DFT results

With r²SCAN, we obtain for neutral cobalt on the copper site (next to 4 Co and 8 Cu) in Cu₆AgCo [P4/mmm] (32-atom host supercell) a D(E) averaged from about 0.4 eV below to about 0.4 eV above EF of 0.404 states/eV per atom, a spin polarization near the Fermi level of -30.06 %, a net magnetic moment of the simulation cell (spin only) of 8.681 μ_B and a highest spin moment of any atom of 1.968 μ_B.
With LDA, we obtain for neutral tin on the sulfur site in Sn₂CuSeS₃ [R3̄m] (28-atom host supercell) a D(E) averaged from about 0.4 eV below to about 0.4 eV above EF of 0.276 states/eV per atom.
Calculations on the Al₃Co₂Ti(110) surface [P4/mmm] (9.9 Å thick) with r²SCAN yield an average nearest-neighbor distance of 2.466 angstrom, a film thickness t from the outermost nuclear positions of 8.149 angstrom and a shortest interatomic distance of 2.369 angstrom.
Calculations on Bi₃As₅Se₁₂ [Pm] with PBEsol yield a me* of 0.24 m_0.
Calculations on monoclinic Mo₂ZrO₈ [C2/c] with HSE06 yield a calculated largest energy gap near the Fermi level of 4.398 eV and a calculated energy gap between occupied and unoccupied states of 4.398 eV.
With HSE06, we obtain for the (11-20) surface of Ni2AgAl3 [P3m1] (8.3 Å film) a D(E) averaged from about 0.2 eV below to about 0.2 eV above EF of 0.402 states/eV per atom.
With r²SCAN, we obtain for a neutral vacancy on the iridium sublattice (13-fold site) in InIr₄Y₅ [P4/mmm] (40-atom host supercell) a D(E) averaged from about 0.4 eV below to about 0.4 eV above EF of 0.476 states/eV per atom.
Calculations on the CoCaLiH₆(110) surface [F4̄3m] (4.7 Å thick) with HSEsol yield a calculated Eg of 4.6 eV.
Calculations on a neutral vacancy on the boron sublattice (site 1 of 3) in Cr₂W₃VB₄ [C2] (30-atom cell, μi = μi(pure element)) with r2SCAN+SOC (remark: doubtful: it includes the strain energy of another functional's geometry) yield a formation energy of 1.6 eV.
With PBEsol, we obtain for Li₈S₃O [Pm3̄m] a total (electronic + ionic) dielectric constant of 10.
Calculations on a boron-on-tellurium substitution (3-fold site) in In₃Te₄ [R3̄m] (on 1 of 16 sublattice sites) with rVV10 (remark: doubtful) yield a D(E) averaged from about 0.4 eV below to about 0.4 eV above EF of 0.318 states/eV per atom.
With r2SCAN+SOC, we obtain for Zn₄LaMg₂ [I4/mmm] (remark: doubtful) a D(E) averaged from about 0.2 eV below to about 0.2 eV above EF of 0.374 states/eV per atom.
Calculations on Ti substituting for Nb (site 1 of 2) in HfNb3C4 [Cmmm] (1 in 12) with HSE06 yield a substitution energy E_sub of -0.7 eV.
Calculations on SnPbO₃ [C2/m] with HSE06 yield a calculated direct band gap of 3.197 eV. Experimentally, SnPbO3 (Fd-3m) has a band gap of 2.8 eV (powder, UV-vis diffuse reflectance).
With HISS, we obtain for ordered YGa₀.₂Al₀.₈ [P4/mmm] a calculated Eg of 0.0 eV.
With HISS, we obtain for a (111) film of ordered W₀.₅Mo₀.₅ (about 7 Å thick, with ruthenium in place of the outermost tungsten) a D(E) averaged from about 0.2 eV below to about 0.2 eV above EF of 0.630 states/eV per atom.
Calculations on Ga₆NP₂As₃ [Pm] with HSE06 yield a calculated energy gap between occupied and unoccupied states of 0.143 eV.
Calculations on the (001) surface of Ta5Ru6Cu [Immm] (6.6 Å film) with r²SCAN yield an average nearest-neighbor distance of 2.614 angstrom, a film thickness t from the outermost nuclear positions of 4.587 angstrom and a shortest interatomic distance of 2.589 angstrom.
Calculations on a cobalt-on-arsenic substitution in GaNi₅As [P4/mmm] (on 1 of 4 sublattice sites) with GAM yield a D(E) averaged from about 0.4 eV below to about 0.4 eV above EF of 0.879 states/eV per atom, a spin polarization near the Fermi level of -28.63 %, a net magnetic moment of the simulation cell (spin only) of 3.882 μ_B and a highest spin moment of any atom of 2.131 μ_B.
With r2SCAN+D3(BJ), we obtain for InZnRhSr [R3m] a D(E) averaged from about 0.2 eV below to about 0.2 eV above EF of 0.664 states/eV per atom and an average band velocity magnitude at EF of 3.555 10⁵ m/s.
With HSE06, we obtain for N substituting for O in BeCdO2 [I-42d] (5% N) a lattice parameter along the a axis of 4.621 angstrom, a lattice parameter c of 7.811 angstrom, a mean dopant-site bond length (CN = 2) of 1.722 angstrom and a per-atom volume change ΔV/V0 of 0.647 %.
With rev-vdW-DF2, we obtain for a tungsten-on-tantalum substitution in Zn₃Ta [P4/mmm] (on 1 of 8 sublattice sites) (remark: doubtful: it includes the strain energy of another functional's geometry) a substitution energy E_sub of 0.9 eV.
With PBEsol, we obtain for a neutral vacancy on the silver sublattice (7-fold site) in Ag₂Pd₂Sr₇ [Imm2] (33-atom host supercell) a D(E) averaged from about 0.4 eV below to about 0.4 eV above EF of 0.618 states/eV per atom.
With r2SCAN+rVV10, we obtain for the CuV₅(010) surface [Cmmm] (12.0 Å thick) a surface energy σ of 3.4 J m-2.
With PBEsol, we obtain for a gold-on-cadmium substitution (site 3 of 5) in Cd₅MgS₄Te₂ [Cm] (on 1 of 15 sublattice sites) a calculated largest energy gap near the Fermi level of 0.441 eV and a calculated energy gap between occupied and unoccupied states of 0.000 eV.
Calculations on a neutral Ga interstitial in SrPd2ZnGa [I-4m2] (25-atom cell) with HSE06 yield a D(E) averaged from about 0.4 eV below to about 0.4 eV above EF of 0.366 states/eV per atom.
Calculations on CrNaSe₂ [R3m] with r²SCAN yield a lattice parameter along the a axis of 3.746 angstrom and a lattice parameter c of 20.73 angstrom.
With PBEsol, we obtain for PtV₂ [Fmmm] (remark: doubtful: it relaxed to a cell whose proportions differ from the given one's by over 8%) a lowest optical phonon frequency at Γ (imaginary shown as negative) of 134.8 1/cm.
Calculations on a neutral vacancy on the germanium sublattice (next to 6 Nb and 3 Pd) in PdNbGe [P6̄2m] (27-atom cell, μi = μi(pure element)) with HSE06 (remark: doubtful: it includes the strain energy of another functional's geometry) yield a formation energy of 3.1 eV.
With r²SCAN, we obtain for a (001) film of CoMoGe (film thickness ~14 Å, plane indexed on the ordered lattice, Ta replacing the outermost Mo atoms) (remark: doubtful) a spin polarization near the Fermi level of 4.90 % and a highest spin moment of any atom of 1.615 μ_B.
With r²SCAN, we obtain for a neutral vacancy on the nitrogen sublattice (next to 2 Hf and 4 Ti) in ordered Hf₀.₂₅Ti₀.₇₅N [I4/mmm] (32-atom host supercell) a mean outward relaxation of the nearest neighbours around the defect of 0.033 angstrom and a maximum host-atom displacement of 0.059 angstrom.
With LDA, we obtain for RhIr [Pmmn] a D(E) averaged from about 0.4 eV below to about 0.4 eV above EF of 1.113 states/eV per atom.